| compound | symmetry | theory | remark | highest phonon wavenumber at q = 0 (without LO–TO splitting) [cm^-1] | experimental value |
|---|---|---|---|---|---|
| tetragonal MnSb2O4 | #135 | r2SCAN+U | without LO-TO splitting | 722 | highest zone-centre phonon = 670 cm⁻¹ (Raman) |
| monoclinic Lu2NiMnO6 | #14 | r2SCAN+U | without LO-TO splitting | 647 | - |
| cubic KEuIrH6 | #216 | r2SCAN | without LO-TO splitting | 2020 | - |
| rhombohedral HgCdTeS | #160 | r2SCAN+rVV10 | without LO-TO splitting | 241 | - |
| monoclinic SrLa2RhO6 | #14 | r2SCAN | has imaginary modes; without LO-TO splitting | 628 | - |
| tetragonal In2GeTe4 | #121 | r2SCAN+rVV10 | has imaginary modes; without LO-TO splitting | 174 | - |
| calcite-type indium orthoborate | #167 | r2SCAN | without LO-TO splitting | 1239 | - |
| rhombohedral RhRuF6 | #148 | r2SCAN | without LO-TO splitting | 547 | - |